{"formula": "GeSb₂S₄", "sg": "R3m, rhombohedral", "case": "neutral Sb self-interstitial (Sbᵢ), supercell of 28 atoms", "xc": "rev-vdW-DF2", "greatest distance moved by any host atom [Å]": 1.101}
{"formula": "HfTiN2", "sg": "P4/mmm", "xc": "PBE", "V/N [Å^3/atom]": 10.8}
{"formula": "Pb4SeS3", "case": "sheet", "xc": "r²SCAN", "remark": "doubtful: the cell and its end members may not have kept one structure", "mixing enthalpy ΔH_mix with respect to PbSe and PbS in the same 2D structure [meV per atom]": 8.251}
{"formula": "Cd₂AsCl", "sg": "P3m1, trigonal", "case": "Cu replacing Cd (Cu_Cd) (3-fold site), -1.2% biaxial strain in the (0001) plane (indexed on the ordered cell), 5.56% Cu doping", "xc": "HSE06", "net spin magnetisation per cell [μB]": 2.995, "largest atomic spin magnetic moment [μB]": 0.202}
{"formula": "ThMnSe₃", "sg": "Cmcm, orthorhombic", "xc": "SevenNet-l3i5 (machine-learned potential)", "remark": "not the ground state", "E_form [eV per atom]": -1.22}
{"formula": "Sn₄As₃", "sg": "R3̄m, rhombohedral", "lab value": "volume 24.76 Å³/atom (diffraction)", "xc": "PBE", "V/N [Å^3/atom]": 26.7}
{"formula": "ε-InSe", "case": "Bi replacing Se (Bi_Se) (site 2 of 2), 1 out of 16", "xc": "LDA", "remark": "doubtful: it includes the strain energy of another functional's geometry", "ΔE_sub [eV]": 1.92}
{"formula": "ordered Hf₀.₆Zr₀.₄N", "sg": "C2/m, monoclinic", "xc": "PBE", "cell parameter a [Å]": 5.579, "b-axis lattice constant [Å]": 3.223, "c lattice constant [Å]": 13.31}
{"formula": "Pb₂Si₄C₅Ge", "sg": "Pm, monoclinic", "xc": "PET-MAD-S 1.6 (machine-learned potential)", "E_form [eV per atom]": 0.50}
{"formula": "AlInGa2N2As2", "sg": "Pmm2", "case": "Hg substituting for Ga (site 1 of 4), 25% Hg", "xc": "SCAN", "density of states within about 0.4 eV of the Fermi energy [states/eV per atom]": 0.172}
{"formula": "CrSb2", "sg": "Pnnm", "case": "Se substituting for Sb, 1 in 16", "xc": "PBE", "remark": "not the ground state", "density of states within about 0.4 eV of the Fermi energy [states/eV per atom]": 0.440, "spin polarisation in the vicinity of the Fermi level [%]": -2.51, "net spin magnetisation per cell [μB]": 22.04, "largest atomic spin magnetic moment [μB]": 2.788}
{"formula": "Sn₂F₃I", "sg": "Cmcm, orthorhombic", "lab value": "volume 22.97 Å³/atom (diffraction)", "xc": "PBEsol", "V/N [Å^3/atom]": 21.8}